{"formula": "delafossite CuInO2", "sg": "R-3m", "case": "(10-10) surface, 5.8 Å film", "xc": "DFT-PBE", "work function [eV]": 5.5}
{"formula": "Mg7Al", "sg": "P-6m2", "case": "point defect V_{Mg}^0 (site 3 of 3), 48-atom supercell, Al-rich conditions", "xc": "DFT-PBEsol", "remark": "doubtful", "formation energy [eV]": 0.7}
{"formula": "HfNbS4", "sg": "P-3m1", "case": "vanadium at the Nb position, 1 out of 4", "xc": "HSE03", "largest spin moment on one atom [μB]": 1.669}
{"formula": "Ga2AlN3", "sg": "P3m1", "case": "(11-20) face, 7.9 Å thick film", "xc": "DFT-PBEsol", "ionization energy [eV]": 5.7}
{"formula": "PtSTe", "sg": "Cm", "case": "point defect As_{Te} (site 2 of 3), 1 out of 12", "xc": "DFT-PBE", "density of states within about 0.4 eV of the Fermi level [states/eV per atom]": 0.259}
{"formula": "MgCu2", "sg": "Fd-3m", "xc": "DFT-r2SCAN", "density of states within about 0.4 eV of the Fermi level [states/eV per atom]": 0.398}
{"formula": "ordered HfSnSe2.5S1.5", "case": "atomically thin sheet", "xc": "PET-OMat-S (machine-learned potential)", "formation energy [eV/atom]": -0.9}
{"formula": "PtPdSi2", "sg": "Pmn21", "case": "(100) face, 3.5 Å thick film", "xc": "PET-MAD-S 1.6 (machine-learned potential)", "surface energy [J/m2]": 1.3}
{"formula": "CaMg2P2O8", "sg": "R3m", "xc": "DFT-PBEsol", "mean electron effective mass [m_e]": 0.44}
{"formula": "BaSrNF", "sg": "R3m", "case": "(11-20) face, 5.8 Å thick film", "xc": "PBE+D4", "remark": "doubtful: it includes the strain energy of another functional's geometry", "surface energy [J/m2]": 0.9}
{"formula": "Fe4Co", "sg": "I4/mmm", "xc": "EAM (force field)", "volume [Å³/atom]": 12}
{"formula": "MgCu4Sn", "sg": "F-43m", "measured": "a = 7.042 Å", "xc": "DFT-PBE", "lattice constant a [Å]": 7.089}
{"formula": "LaNi2Si", "sg": "R-3m", "measured": "volume = 17.63 Å³/atom (293 K, diffraction)", "xc": "DFT-PBEsol", "volume [Å³/atom]": 17}
{"formula": "ordered Cd0.5Zn0.5S0.75Te0.25", "sg": "P3m1", "case": "(11-20) face, 6.1 Å thick film", "xc": "DFT-r2SCAN", "ionization energy [eV]": 5.8}
{"formula": "Ga5P2As3", "sg": "R3m", "case": "(11-20) surface, 6.0 Å film", "xc": "DFT-PBE", "surface energy [J/m2]": 0.7}
{"formula": "GaAl2N3", "sg": "Cm", "xc": "DFT-PBEsol", "lattice constant a [Å]": 11.48, "lattice constant b [Å]": 3.135, "lattice constant c [Å]": 7.420}